formula  space group  system  method  remark  result  experiment
Co-Ru-Ni-Cu compound CoRuNi₄Cu₆  Cm, #8  -  PBEsol+DMFT  -  largest lasting moment of a d shell in the paramagnet 0.980 μB; largest instantaneous moment of a d shell 1.625 μB; mass enhancement of the quasiparticles 2.033  -
Li₂O₁₂Ru₃Sc₂Ti  P1, #1  -  r2SCAN meta-GGA  doubtful: the cell and its end members may not have kept one structure  energy of mixing from LiScTi2O6 and LiScRu2O6 in the Pmc21 structure -19.48 meV/atom  -
MoAl3Cu2  Imm2  -  PBEsol+DMFT  -  calculated band gap 0.00 eV  -
InSbTe₂ (101̄0) surface  R3̄m, #166  film 6.4 angstroms in thickness  DFT (PBEsol)  -  ionization potential 4.67 eV  -
ordered Sc₀.₂In₀.₄Ga₀.₄N  R3m, #160  cadmium on the gallium site (Cd_Ga) (site 1 of 2), substitution level 1/6  HSE06 hybrid DFT  -  calculated widest gap near the Fermi level 0.947 eV; calculated gap between filled and empty levels 0.258 eV; net spin moment of the cell 1 μB; largest spin moment on one atom 0.447 μB  -
Ti₆CuTe₂ (titanium copper telluride)  -  (101̄0)-cut slab, ~12 Å thick, indexed on the ordered crystal's axes, outermost Ti replaced by Zr  PBEsol+DMFT  -  largest lasting moment of a d shell in the paramagnet 0.353 μB; largest instantaneous moment of a d shell 1.710 μB; mass enhancement of the quasiparticles 1.215  -
CaAg₄P₂ (calcium silver phosphide)  P4₂/mnm, #136  (001) face, film 6.1 angstroms in thickness  PET-OMat-S (machine-learned potential)  -  surface energy 0.70 J/m²  -
L21 AlCo₂Fe  -  gallium on the aluminum site (Ga_Al), substitution level 1/8  HSE06 hybrid DFT  -  density of states within about 0.4 eV of the Fermi level 0.434 states/eV per atom; spin polarisation near the Fermi level -41.34 %; net spin moment of the cell 40.99 μB; largest spin moment on one atom 3.168 μB  -
CoNi2Cu3Al6  Cmmm  neutral Ni-on-Cu antisite (next to 8 Al, 3 Cu and 3 Ni), 24-atom cell  HSE06 hybrid DFT  -  density of states within about 0.4 eV of the Fermi level 0.223 states/eV per atom; spin polarisation near the Fermi level -12.06 %; net spin moment of the cell 2.709 μB; largest spin moment on one atom 1.401 μB  -
eulytine (Bi₄O₁₂Si₃)  -  -  HSE06 hybrid DFT  -  calculated widest gap near the Fermi level 5.331 eV; calculated gap between filled and empty levels 5.331 eV  optical gap 4.35 eV (single crystal, transmission cut-off wavelength)
Ta-Au-Al compound Ta₂AuAl  -  (110)-cut slab, ~8 Å thick  WC  -  work function 4.60 eV  -
Pt₃Bi₄Te₂ (platinum bismuth telluride)  P31m, #157  (101̄0) face, film 12.2 angstroms in thickness  HISS  -  density of states within about 0.2 eV of the Fermi level 0.390 states/eV per atom  -